* Hf2 Mo1 (#63): rev-vdW-DF2 volume 19.6 Å³ per atom
* Ir1 Sc2 Zn1 (#225): PET-OMat-S (machine-learned potential) volume 17.6 Å³ per atom
* Cd3 Hg1 S3 Se1 (#160): PBEsol+D3(BJ) volume 25.1 Å³ per atom
* rock-salt SnTe: PBEsol volume 31.0 Å³ per atom [measured: volume 31.11 Å³/atom (diffraction)]